DFT results

Q: What does RPBE give for zincblende InP?
A: The electron effective mass is 0.03 m_0.
In experiments on it, the electron mass is 0.08 m_e (300 K).

Task: estimate the WC result for cubic K3AuO (Pm-3m, no. 221).
Answer: electron effective mass 0.35 m_0

Q: What does WC give for cubic perovskite CsHgF3 (P = 10 GPa)?
A: The electron effective mass is 0.34 m_0.

Q: What does GGA-PBE give for rocksalt LiF (ε_[001] = +0.5%, uniaxial)?
A: The electron effective mass is 0.81 m_0.

Task: estimate the rev-vdW-DF2 result for rocksalt CaTe.
Answer: electron effective mass 0.35 m_0

Q: What does SCC-DFTB (tight binding) give for cubic diamond (C) ((001) biaxial strain, ε = +1.6%)?
A: The electron effective mass is 0.39 m_0.
In experiments on unstrained C (diamond, Fd-3m), the electron mass is 0.386 m_e (single crystal, conductivity, time-resolved cyclotron resonance).

Task: estimate the GGA-PBEsol result for zincblende BN (ε_[110] = -1.2%, uniaxial).
Answer: electron effective mass 0.38 m_0

Q: What does GGA-PBE give for akimotoite (MgSiO3) (R-3, no. 148) (P = 3 GPa)?
A: The electron effective mass is 0.39 m_0.

Task: estimate the GGA-PBEsol result for cubic Ag2PtCl6 (Fm-3m, no. 225).
Answer: electron effective mass 0.48 m_0

Q: What does GGA-PBEsol give for tetragonal GaInP2 (P-4m2, no. 115)?
A: The electron effective mass is 0.08 m_0.
In the lab, GaInP2 (alloy, F-43m) shows an electron mass of 0.092 m_e (film, optically detected cyclotron resonance).

Q: What does MS2 give for smithsonite (ZnCO3) (R-3c)?
A: The electron effective mass is 0.67 m_0.

Task: estimate the GGA-PBEsol result for trigonal AlBPSb (P3m1, no. 156) (P = 12 GPa).
Answer: electron effective mass 0.34 m_0

Task: estimate the LDA result for RbN3 (P4/mmm).
Answer: electron effective mass 0.61 m_0

Q: What does GLLB-SC give for zinc-blende SiGe (F-43m) (-0.5% biaxial strain in the (001) plane)?
A: The electron effective mass is 0.27 m_0.

Q: What does LDA give for InI (Cmcm)?
A: The electron effective mass is 0.19 m_0.

Q: What does WC give for CdAs2 (I4122) (remark: doubtful: the gap is so narrow that the bands may be inverted)?
A: The electron effective mass is 0.20 m_0.
In the lab, it shows an electron mass of 0.2 m_e.

Q: What does WC give for rhombohedral InAlN2 (R3m, no. 160)?
A: The electron effective mass is 0.13 m_0.

Q: What does GGA-PBEsol give for rhombohedral RbLuS2 (R-3m, no. 166) (in the KLuS2 lattice)?
A: The electron effective mass is 0.45 m_0.

Q: What does GGA-PBE give for marcasite-type FeP2?
A: The electron effective mass is 1.25 m_0.

Q: What does GGA-PBEsol give for wurtzite ZnS (P63mc, no. 186) ((11-20) biaxial strain, ε = -1%)?
A: The electron effective mass is 0.18 m_0.
As measured, unstrained ZnS (P63mc) has an electron mass of 0.28 m_e (experimental value quoted from Madelung's 1992 compilation).

Q: What does GGA-PBEsol give for MgZn2S2Te (P3m1) (on the lattice of CdZn2S2Te)?
A: The electron effective mass is 0.14 m_0.

Task: estimate the r²SCAN result for rocksalt NaBr ((110) biaxial strain, ε = -1.5%).
Answer: electron effective mass 0.33 m_0

Q: What does GGA-PBE give for hexagonal Li3As (P63/mmc, no. 194) (in the Li3P lattice)?
A: The electron effective mass is 0.27 m_0.

Q: What does PBE+D3 give for zincblende GaAs (F-43m, no. 216) ([110]–[001] shear strain: +0.75%) (remark: doubtful: the gap is so narrow that the bands may be inverted)?
A: The electron effective mass is 0.02 m_0.
Experiment gives unstrained GaAs (cubic, F-43m) an electron mass of 0.067 m_e (300 K).

Task: estimate the LDA (VWN) result for cubic HfNiGe (F-43m, no. 216) ((001) in-plane biaxial strain of -3.6%, no out-of-plane cell relaxation) (remark: doubtful).
Answer: electron effective mass 0.62 m_0

Task: estimate the PBE+D3(BJ) result for 3C-SiC (F-43m, no. 216) (ε_[110] = +2%, uniaxial) (remark: doubtful: the result may have an error that comes from the set-up or the analysis).
Answer: electron effective mass 0.29 m_0
Experiment gives unstrained SiC (zincblende, F-43m) an electron mass of 0.31 m_e.

Q: What does r2SCAN+D3(BJ) give for cubic Na3AgBr4 (Pm-3m, no. 221)?
A: The electron effective mass is 0.29 m_0.

Task: estimate the PBEsol+D3(BJ) result for cubic K3Bi (Fm-3m) (remark: doubtful: the gap is so narrow that the bands may be inverted).
Answer: electron effective mass 0.04 m_0

Task: estimate the vdW-DF-C09 result for hexagonal LaScO3 (P-6m2, no. 187).
Answer: electron effective mass 0.51 m_0

Task: estimate the GGA-PBEsol result for hexagonal CuBr (P63mc, no. 186).
Answer: electron effective mass 0.12 m_0
Experiment gives CuBr (phase not stated) an electron mass of 0.21 m_e (weighted average over directions).

Task: estimate the r²SCAN result for Ca4S3O (Pm-3m).
Answer: electron effective mass 0.43 m_0

Q: What does LDA give for trigonal YScInN3 (P3m1, no. 156)?
A: The electron effective mass is 0.46 m_0.